Simulation summary

In the lab, Te (P3121) shows a shear modulus of 15.5 GPa (trigonal, polycrystal, 293 K), a Young's modulus of 41 GPa, a C11 of 32.57 GPa (single crystal), a C12 of 9 GPa (single crystal, 293 K, ultrasonic), a C13 of 25 GPa (trigonal, single crystal) and a C33 of 72.2 GPa (trigonal, single crystal). PBEsol predicts that trigonal tellurium (remark: doubtful) has a VRH shear modulus G of 23.90 GPa, a Young's modulus E in the Hill approximation of 58.95 GPa, an elastic modulus C11 of 54.36 GPa, an elastic modulus C12 of 13.00 GPa, an elastic modulus C13 of 33.91 GPa and an elastic modulus C33 of 89.74 GPa.
SevenNet-l3i5 (machine-learned potential) predicts that Co9Al2Ge in P-3m1 has a VRH shear modulus G of 48.24 GPa, a Young's modulus E in the Hill approximation of 131.3 GPa, an elastic modulus C11 of 278.8 GPa, an elastic modulus C12 of 114.5 GPa, an elastic modulus C13 of 78.56 GPa and an elastic modulus C33 of 319.9 GPa.
MACE-MPA-0+D3(BJ) (machine-learned potential) gives Li2TaVO6 in R-3 (on the lattice of Li2TaAsO6) a VRH shear modulus G of 101.2 GPa, a Young's modulus E in the Hill approximation of 255.6 GPa, an elastic modulus C11 of 322.5 GPa, an elastic modulus C12 of 94.04 GPa, an elastic modulus C13 of 128.6 GPa and an elastic modulus C33 of 270.0 GPa.
In the lab, WTe2 (Pmn21) shows a Young's modulus of 149.1 GPa (monolayer). rev-vdW-DF2 gives rhombohedral tungsten(IV) telluride (WTe₂) in R3m, no. 160 a VRH shear modulus G of 29.31 GPa, a Young's modulus E in the Hill approximation of 70.64 GPa, an elastic modulus C11 of 133.1 GPa, an elastic modulus C12 of 26.63 GPa and an elastic modulus C13 of 14.62 GPa.
PET-OMAD-S (machine-learned potential) gives monoclinic Si₇C₄Ge₃ in Cm, no. 8 a VRH shear modulus G of 78.79 GPa, a Young's modulus E in the Hill approximation of 197.3 GPa, a polycrystalline Poisson's ratio ν (Hill average) of 0.252, an aggregate compressional wave velocity V_P of 7.791 km s⁻¹, a transverse acoustic velocity v_T in polycrystalline form of 4.487 km s⁻¹ and a Debye characteristic temperature from elastic data of 615.2 K.
SevenNet-0 (machine-learned potential) predicts that tetragonal HfNbO₄ in P-4m2, no. 115 has a VRH shear modulus G of 42.26 GPa, a Young's modulus E in the Hill approximation of 116.0 GPa, an elastic modulus C11 of 268.4 GPa, an elastic modulus C12 of 193.7 GPa, an elastic modulus C13 of 71.88 GPa and an elastic modulus C33 of 210.9 GPa.
SevenNet-0 (machine-learned potential) gives tetragonal cerium(IV) germanate (CeGeO₄) in I4₁/a, no. 88 a VRH shear modulus G of 51.94 GPa, a Young's modulus E in the Hill approximation of 139.1 GPa, a polycrystalline Poisson's ratio ν (Hill average) of 0.339, an aggregate compressional wave velocity V_P of 5.884 km s⁻¹, a transverse acoustic velocity v_T in polycrystalline form of 2.903 km s⁻¹ and a Debye characteristic temperature from elastic data of 418.9 K.
PBEsol gives Ga3P2As in P3m1 (on the lattice of In3P2As) a VRH shear modulus G of 33.22 GPa, a Young's modulus E in the Hill approximation of 65.46 GPa, an elastic modulus C11 of 66.64 GPa, an elastic modulus C12 of -0.20 GPa, an elastic modulus C13 of -3.08 GPa and an elastic modulus C33 of 70.18 GPa.
PET-OMat-S (machine-learned potential) gives Hg4Zn2Se3Te3 in Pm a VRH shear modulus G of 15.18 GPa and a Young's modulus E in the Hill approximation of 40.33 GPa.
PET-OMat-S (machine-learned potential) gives monoclinic GaAl₂AsSb₂ in Pm, no. 6 a VRH shear modulus G of 30.94 GPa, a Young's modulus E in the Hill approximation of 77.32 GPa, a polycrystalline Poisson's ratio ν (Hill average) of 0.249, an estimated Vickers hardness (empirical correlation) of 4.672 GPa, an aggregate compressional wave velocity V_P of 4.595 km s⁻¹ and a transverse acoustic velocity v_T in polycrystalline form of 2.655 km s⁻¹.
SevenNet-l3i5+D3(BJ) (machine-learned potential) gives Ga4TeSe2S in P3m1 a VRH shear modulus G of 10.98 GPa, a Young's modulus E in the Hill approximation of 29.21 GPa, an elastic modulus C11 of 62.88 GPa, an elastic modulus C12 of 27.25 GPa, an elastic modulus C13 of 13.14 GPa and an elastic modulus C33 of 38.04 GPa.
PET-OMat-S (machine-learned potential) gives hexagonal ScV₂N₂Br in P-6m2, no. 187 a VRH shear modulus G of 90.81 GPa, a Young's modulus E in the Hill approximation of 216.3 GPa, an elastic modulus C11 of 241.9 GPa, an elastic modulus C12 of 27.68 GPa, an elastic modulus C13 of 42.07 GPa and an elastic modulus C33 of 366.4 GPa.